Calculated properties

HSE06 gives a (111)-oriented surface of diamond cubic Si [Fd-3m] (15.8 Å film, hydrogen-capped) a calculated energy gap of 1.57 eV. Measurements on bulk Si (diamond structure, Fd-3m) find a band gap of 1.12 eV. PBE0@PBE predicts that ilmenite-type TaLiO₃ has a calculated energy gap of 6.97 eV. Experiment gives TaLiO3 (R3c) a band gap of 4.7 eV. LAK predicts that the Ru-Rh-Ag-Al compound RuRhAgAl [F-43m] has a density of states within about 0.4 eV of the Fermi energy of 1.015 states/eV per atom. HSE06+D3(BJ) predicts that the (100) surface of theta-Al2O3 [C2/m] (17.4 Å film) has a calculated smallest valence-to-conduction band gap at the same k-point of 6.152 eV. Experimentally, bulk Al2O3 (R-3c) has a band gap of 9.57 eV (at an unstated temperature, by vacuum ultraviolet spectroscopy). r²SCAN gives a (001)-oriented surface of Ta₃GeSi₅ [C2] (13.3 Å film) an electron work function of 4.27 eV. PBE0 gives PbFCl-type ZrOS a calculated smallest valence-to-conduction band gap at the same k-point of 2.363 eV. HSEsol gives a two-dimensional (2D) nanosheet of β-PbO (3 layers) a calculated smallest valence-to-conduction band gap at the same k-point of 3.280 eV. In experiments on bulk PbO (P4/nmm), the smallest direct gap is 2.84 eV (300 K, optical absorption). GGA-PBE gives LuSi₂NbO₈ [I-4m2] a length of lattice vector a of 6.638 Å, a unit-cell parameter c of 5.964 Å, a theoretical density of 5.713 g/cc, an average nearest-neighbor distance of 1.720 Å and an avg. distance from Nb to its 8 NNs of 2.141 Å. PET-OMat-S (machine-learned potential) gives the point defect V_Co⁰ in Ti-Nb-Co compound TiNbCo₄ [F-43m] (24-atom cell, from the pure elements) an E_form of 1.84 eV. optB88-vdW gives the point defect S_C in WNb₄CN₄ [P3m1] (1 in 4) (remark: doubtful: it includes the strain energy of another functional's geometry) an energy of substitution of -0.14 eV. r2SCAN+rVV10 gives Mo4SSe7 [P3m1] a calculated largest energy gap near the Fermi level of 0.697 eV and a calculated HOMO-LUMO gap of 0.697 eV. HSE03 gives Al7InGa2P10 [Pm] a calculated energy gap of 2.02 eV. LDA predicts that the point defect V_Ge⁰ in zinc-blende Si₀.₅Ge₀.₅ (32-atom cell) has a calculated HOMO-LUMO gap of 0.000 eV. LDA predicts that scandium aluminum selenide (ScAlSe₃) [P3m1] has a calculated smallest valence-to-conduction band gap at the same k-point of 1.272 eV. r²SCAN gives a (110)-oriented surface of chalcopyrite InCuSe₂ (6.1 Å film) a γ_surf of 0.40 J/m^2. AM05 predicts that the point defect In_Ti in ilmenite TiNiO₃ [R-3] (1 in 8) has a total magnetization of the cell of 15 μ_B and a highest spin magnetic moment among all atomic sites of 1.462 μ_B. LAK gives a (100)-oriented surface of trirutile Bi₂MgO₆ (7.3 Å film) (remark: doubtful: it includes the strain energy of another functional's geometry) a γ_surf of 1.17 J/m^2. optB86b-vdW predicts that the point defect Pb_Sb in cuprostibite (Cu₂Sb) (12.5% Pb) has a density of states within about 0.4 eV of the Fermi energy of 0.301 states/eV per atom. GGA-PBE gives the (001) surface of TiSe [Pnma] (12.3 Å film) a density of states within about 0.2 eV of the Fermi energy of 1.123 states/eV per atom. r²SCAN predicts that the point defect O_P in rock-salt InP (1 in 16) (remark: doubtful) has a density of states within about 0.4 eV of the Fermi energy of 0.349 states/eV per atom. PET-MAD-S 1.6 (machine-learned potential) gives NaCl-type LiBr a bulk modulus K of 28 GPa. Experiment gives it a bulk modulus of 23.8 GPa. r²SCAN predicts that a (010)-oriented surface of tantalum titanium vanadium carbide (Ta₂TiVC₄) [C2/m] (7.7 Å film) has a density of states within about 0.2 eV of the Fermi energy of 0.381 states/eV per atom. SevenNet-l3i5 (machine-learned potential) predicts that vanadium tantalum oxide (VTaO₄) [I-4m2] has a volume of 12.8 Å^3/atom. MACE-MPA-0 (machine-learned potential) predicts that a (110)-oriented surface of B11 AgTi (4.1 Å film) has a γ_surf of 1.28 J/m^2.